Computed values

Experimentally, Nd4O4Se3 (Amm2) has a volume of 19.66 Å³/atom (293 K, diffraction).
Q: What does r2SCAN+rVV10 give for Nd4O4Se3 (Amm2)?
A: The volume is 20 Å³ per atom.

Q: What does r2SCAN+U give for Ba6Ni2O9 (I4/m, #87)?
A: The volume is 18 Å³ per atom.

Q: What does r²SCAN give for InTaN2 (I-42d)?
A: The volume is 19 Å³ per atom.

Q: What does GGA-PBE give for Au2O (Fd-3m, #227) (no spin)?
A: The volume is 35 Å³ per atom.

Task: estimate the GGA-PBE result for NiRu3Os2Ir2 (Cmmm, #65).
Answer: volume 14 Å³ per atom

Q: What does GGA-PBEsol give for CoVO(PO4) (C2/c)?
A: The volume is 11 Å³ per atom.

Task: estimate the r²SCAN result for ordered Mg0.75Zn0.25S (P-43m, #215).
Answer: volume 22 Å³ per atom

Task: estimate the GGA-PBE result for Ti2AsO (P6_3/mmc, #194).
Answer: volume 13 Å³ per atom

Measurements on KNa2BO3 (Pmmn) find a volume of 13.45 Å³/atom (diffraction).
Q: What does r²SCAN give for KNa2BO3 (Pmmn, #59)?
A: The volume is 16 Å³ per atom.

Task: estimate the optB86b-vdW result for Cs2Po (Pnma, #62).
Answer: volume 51 Å³ per atom

Task: estimate the HSE result for LiBaTaO4 (I-4, #82).
Answer: volume 17 Å³ per atom

Q: What does r²SCAN give for Ti3Fe13Co4 (I4/mcm, #140)?
A: The volume is 13 Å³ per atom.

Task: estimate the r2SCAN+D4 result for ordered NbTeI0.5Cl2.5 (P2, #3).
Answer: volume 30 Å³ per atom

Task: estimate the r²SCAN result for AcTh2P2 (I4/mmm, #139).
Answer: volume 31 Å³ per atom

Q: What does r²SCAN give for W2Ir3B5 (Immm, #71) (no spin)?
A: The volume is 10 Å³ per atom.

Q: What does HSE give for Li3PO2F4 (Ama2, #40)?
A: The volume is 12 Å³ per atom.

Task: estimate the r²SCAN result for Ba4Gd2Co2O11 (Cm, #8).
Answer: volume 17 Å³ per atom

Task: estimate the r²SCAN result for LaMn4Sb12 (Im-3, #204).
Answer: volume 26 Å³ per atom

Q: What does r2SCAN0 give for Cs2KYCl6 (Fm-3m, #225)?
A: The volume is 35 Å³ per atom.

Q: What does r²SCAN give for KCuMnSe2 (Cccm)?
A: The volume is 23 Å³ per atom.

Task: estimate the HSE result for HgPtF6 (R-3m, #166).
Answer: volume 17 Å³ per atom

Experimentally, TiRh (P4/mmm) has a volume of 14.60 Å³/atom (diffraction).
Q: What does GGA-PBE give for B2 TiRh (Pm-3m, #221)?
A: The volume is 15 Å³ per atom.

Task: estimate the r2SCAN+rVV10 result for P2-type K2Mg2TeO6.
Answer: volume 13 Å³ per atom

Task: estimate the r2SCAN+rVV10 result for TaO2Cl2 (Cccm, #66).
Answer: volume 19 Å³ per atom